Q: What does HSE06 give for the tantalum ruthenium germanide TaRuGe (P6̄m2)?
A: The volume is 15.1 Å^3/atom.

Q: What does r²SCAN give for YBi intermetallic (Pm3̄m)?
A: The volume is 29.3 Å^3/atom.

Task: estimate the r²SCAN result for the barium magnesium lanthanum oxide BaMgLa₂O₅ (Immm).
Answer: volume 15.5 Å^3/atom

In experiments on ZnTe (F-43m), the volume is 28.08 Å³/atom (diffraction).
Q: What does bond-order (force field) give for the zinc telluride ZnTe (P6₃mc)?
A: The volume is 27.4 Å^3/atom.

Task: estimate the r²SCAN result for the silver manganese antimonide Ag₅Mn₂Sb (I4mm).
Answer: volume 18.0 Å^3/atom

In experiments on InTaO4 (P2/c), the volume is 11.98 Å³/atom (diffraction).
Task: estimate the PET-MAD-S 1.6+D3(BJ) (machine-learned potential) result for the indium tantalum oxide InTaO₄ (P1).
Answer: volume 12.0 Å^3/atom

Q: What does r²SCAN give for YCo2NiGa4 (R-3m) (-1.5% uniaxial strain along [0001])?
A: The volume is 14.7 Å^3/atom.

Q: What does HSEsol+SOC give for the lead tin zinc sulfide PbSnZnS₃ (I4mm)?
A: The volume is 22.8 Å^3/atom.